crystal	symmetry	case	method	remark	result	measured
AgW2O6	Fm-3m	-	WC	-	electronic DOS in a window of about ±0.2 eV centered on the Fermi energy 0.156 states/eV per atom	-
Ba2ZrSnO6	P4/mmm	-	GGA-PBE	doubtful	mh* (harmonic average over directions) 1.207 m_0	-
GeInSbS4	R3m	-	MACE-MPA-0 (machine-learned potential)	doubtful: it includes the strain energy of another functional's geometry	heat of formation -0.3 eV/atom	-
NaYC2O6	C2	-0.8% uniaxial strain along [100]	GGA-PBE	-	volume 12 Å³ per atom	-
TaS2	-	2D sheet, -1.6% biaxial strain in its plane	PW91	-	electronic DOS in a window of about ±0.2 eV centered on the Fermi energy 0.724 states/eV per atom	-
Ba3HfSn2O9	Cmmm	-	MACE-MPA-0 (machine-learned potential)	-	volume 15 Å³ per atom	-
zinc-blende GaSb	F-43m	-	GGA-PBE	without LO-TO splitting	highest-frequency Γ mode without LO–TO splitting 209 1/cm	highest zone-centre phonon 225.6 cm⁻¹ (zinc blende, Raman scattering)
CaPdF6	R-3	-2% biaxial strain in the (0001) plane	GGA-PBEsol	-	out-of-plane strain normal to (0001) 1.513 %	-
Li2NiMn3O8	R-3m	+1% biaxial strain in the (0001) plane	LDA+U	not the ground state; doubtful: it includes the strain energy of another functional's geometry	total energy per atom referenced to zero strain 6.862 meV/atom	-
Re4S5Se3	Pm	-3% biaxial strain in the (001) plane	optB88-vdW	-	electronic DOS in a window of about ±0.4 eV centered on the Fermi energy 0.268 states/eV per atom	-
TiSiC2	P3m1	+3.6% biaxial strain in the (0001) plane, other dimensions held	GGA-PBE	-	min. optical phonon freq. at Γ (imag. as negative) 60.06 1/cm; average high-frequency dielectric constant 12.67; isotropically averaged refractive index n(λ → ∞) 3.560	-
TaNb2B2	P4/mbm	-	revTPSS	-	electronic DOS in a window of about ±0.2 eV centered on the Fermi energy 0.270 states/eV per atom	-
Zn5S3Te2	R3m	-1% uniaxial strain along [11-20]	GGA-PBEsol	doubtful: the gap is so narrow that the bands may be crossed or inverted	computed Eg^dir 0.082 eV	-
TiPtSi	F-43m	-	GGA-PBEsol	-	ε(0) 23	-
fcc Ru	-	-	GGA-PBEsol	-	volume 13 Å³ per atom	Ru (P63/mmc): volume 13.57 Å³/atom (diffraction)
Ga4Se3S	P3m1	-	HSE06	-	computed bandgap 1.6 eV	-
NaLuS2	R-3m	-	WC	-	computed bandgap 2.1 eV	-
MgSnO2	P4mm	-	PBE+D3(BJ)	-	volume 17 Å³ per atom	-
In2Ga3As3P2	R3m	-	MS2	-	electron effective mass 0.07 m_0	-
Mg2CdZnO4	Cm	-	GGA-PBEsol	-	heat of formation -1.9 eV/atom	-
TaIrSi2	Pmn21	-	revPBE	doubtful: it includes the strain energy of another functional's geometry	heat of formation -0.4 eV/atom	-
CdSnAs2	P3m1	at 2 GPa	LDA	-	electronic DOS in a window of about ±0.2 eV centered on the Fermi energy 0.210 states/eV per atom; avg. Fermi velocity vF 3.346 10⁵ m/s	-
MgCr3O7	R-3	-	r²SCAN	-	net spin moment 0.5 μ_B/atom	-
ZrVC2	P4/mmm	+3% biaxial strain in the (001) plane	PET-OMat-S (machine-learned potential)	-	volume 12 Å³ per atom	-
NbH	I4/mmm	-0.75% biaxial strain in the (001) plane	r²SCAN	-	volume 10 Å³ per atom	-
Ag	I4/mmm	-	LDA	-	volume 16 Å³ per atom	Ag (Fm-3m): volume 17.05 Å³/atom (293 K, diffraction)
YLaSi2O7	C2	-	GGA-PBE	-	electron effective mass 0.63 m_0	-
MnFe2	P-3m1	+0.75% biaxial strain in the (0001) plane	MACE-MPA-0 (machine-learned potential)	-	volume 11 Å³ per atom	-
GaAl2P3	P3m1	on the lattice of InAl2P3	PBE+D3(BJ)	-	computed bandgap 1.7 eV	-
BiSbSe3	-	2D sheet	GGA-PBEsol	-	mh* (harmonic average over directions) 0.442 m_0	-
HgZn5O6	P3m1	-	SevenNet-0 (machine-learned potential)	-	elastic constant C44 22.31 GPa	-
HfC	P63/mmc	-	GGA-PBE	-	volume 15 Å³ per atom	-